DFT results

LiCaP in Pnma, orthorhombic by the RPA on formation and cohesion (on r2SCAN's orbitals) -> atomisation energy per atom within the random phase approximation (RPA) 3.27 eV atom⁻¹, RPA formation energy -1.164 eV atom⁻¹
SrBe2N2 in I4/mcm, tetragonal by the RPA on formation and cohesion (on r2SCAN's orbitals) -> atomisation energy per atom within the random phase approximation (RPA) 4.69 eV atom⁻¹, RPA formation energy -1.20 eV atom⁻¹
chalcopyrite-type NaPN2 by the RPA on formation and cohesion (on r2SCAN's orbitals) -> atomisation energy per atom within the random phase approximation (RPA) 4.16 eV atom⁻¹, RPA formation energy -0.69 eV atom⁻¹
Ca2H3I in P-3m1 by the RPA on formation and cohesion (on r2SCAN's orbitals) -> atomisation energy per atom within the random phase approximation (RPA) 2.80 eV atom⁻¹, RPA formation energy -0.92 eV atom⁻¹
GeSiTe3 in P-31m, trigonal by the RPA on formation and cohesion (on r2SCAN's orbitals) -> atomisation energy per atom within the random phase approximation (RPA) 3.03 eV atom⁻¹, RPA formation energy -0.037 eV atom⁻¹
Sr7Hf(BO3)6 in R-3 by the RPA on formation and cohesion (on r2SCAN's orbitals) -> atomisation energy per atom within the random phase approximation (RPA) 6.13 eV atom⁻¹, RPA formation energy -3.17 eV atom⁻¹
Fe3Zn in Cmmm, orthorhombic by the RPA on formation and cohesion (on r2SCAN's orbitals) -> atomisation energy per atom within the random phase approximation (RPA) 3.47 eV atom⁻¹, RPA formation energy -0.03 eV atom⁻¹
L12 ScIn3 by the RPA on formation and cohesion (on r2SCAN's orbitals) -> atomisation energy per atom within the random phase approximation (RPA) 3.17 eV atom⁻¹
ZrNF in P21/c by the RPA on formation and cohesion (on r2SCAN's orbitals) -> atomisation energy per atom within the random phase approximation (RPA) 6.46 eV atom⁻¹
Ba3As2P in P-62m, hexagonal by the RPA on formation and cohesion (on r2SCAN's orbitals) -> atomisation energy per atom within the random phase approximation (RPA) 3.63 eV atom⁻¹, RPA formation energy -1.24 eV atom⁻¹
YCdTl in P6_3mc, hexagonal by the RPA on formation and cohesion (on r2SCAN's orbitals) -> atomisation energy per atom within the random phase approximation (RPA) 2.89 eV atom⁻¹, RPA formation energy -0.386 eV atom⁻¹
GaTiN2 in P4/mmm by the RPA on formation and cohesion (on r2SCAN's orbitals) -> atomisation energy per atom within the random phase approximation (RPA) 5.02 eV atom⁻¹
monoclinic double perovskite Sr2YNbO6 by the RPA on formation and cohesion (on r2SCAN's orbitals) -> atomisation energy per atom within the random phase approximation (RPA) 6.27 eV atom⁻¹, RPA formation energy -3.37 eV atom⁻¹
SrI2 in Pnma, orthorhombic by the RPA on formation and cohesion (on r2SCAN's orbitals) -> atomisation energy per atom within the random phase approximation (RPA) 3.27 eV atom⁻¹, RPA formation energy -1.97 eV atom⁻¹; vs measured: SrI2 (Pbca): cohesive energy 3.23 eV per atom (heats of formation), formation enthalpy -136.1 kcal/mol, or -1.967 eV/atom (298 K)
Mg2Al2S5 in P-3m1, trigonal by the RPA on formation and cohesion (on r2SCAN's orbitals) -> atomisation energy per atom within the random phase approximation (RPA) 4.07 eV atom⁻¹, RPA formation energy -1.54 eV atom⁻¹
SbTeSe in C2/m, monoclinic by the RPA on formation and cohesion (on r2SCAN's orbitals) -> atomisation energy per atom within the random phase approximation (RPA) 2.57 eV atom⁻¹, RPA formation energy -0.13 eV atom⁻¹
kotulskite (PdTe) by the RPA on formation and cohesion (on r2SCAN's orbitals) -> atomisation energy per atom within the random phase approximation (RPA) 3.24 eV atom⁻¹, RPA formation energy -0.341 eV atom⁻¹; vs measured: cohesive energy 626 kJ/mol, or 3.24 eV per atom (heats of formation), formation enthalpy -39 kJ/mol (298 K)
Mg2SnGeN4 in Pc, monoclinic by the RPA on formation and cohesion (on r2SCAN's orbitals) -> atomisation energy per atom within the random phase approximation (RPA) 4.23 eV atom⁻¹
PbHfS3 in Pnma, orthorhombic by the RPA on formation and cohesion (on r2SCAN's orbitals) -> atomisation energy per atom within the random phase approximation (RPA) 4.83 eV atom⁻¹, RPA formation energy -1.32 eV atom⁻¹
Ti6CN2 in C2/m by the RPA on formation and cohesion (on r2SCAN's orbitals) -> atomisation energy per atom within the random phase approximation (RPA) 6.00 eV atom⁻¹
chalcopyrite CuGaS2 by the RPA on formation and cohesion (on r2SCAN's orbitals) -> atomisation energy per atom within the random phase approximation (RPA) 3.61 eV atom⁻¹, RPA formation energy -0.743 eV atom⁻¹
Ni5Si3 in P6_3/mcm, hexagonal by the RPA on formation and cohesion (on r2SCAN's orbitals) -> atomisation energy per atom within the random phase approximation (RPA) 4.71 eV atom⁻¹, RPA formation energy -0.371 eV atom⁻¹
Rh8Pd in I4/mmm, tetragonal by the RPA on formation and cohesion (on r2SCAN's orbitals) -> atomisation energy per atom within the random phase approximation (RPA) 5.39 eV atom⁻¹, RPA formation energy 0.028 eV atom⁻¹
cubic RuSe2 by the RPA on formation and cohesion (on r2SCAN's orbitals) -> atomisation energy per atom within the random phase approximation (RPA) 4.31 eV atom⁻¹, RPA formation energy -0.54 eV atom⁻¹; vs measured: cohesive energy 4.59 eV per atom (heats of formation), formation enthalpy -162.1 kJ/mol, or -0.5599 eV/atom (298.15 K, static decomposition pressures)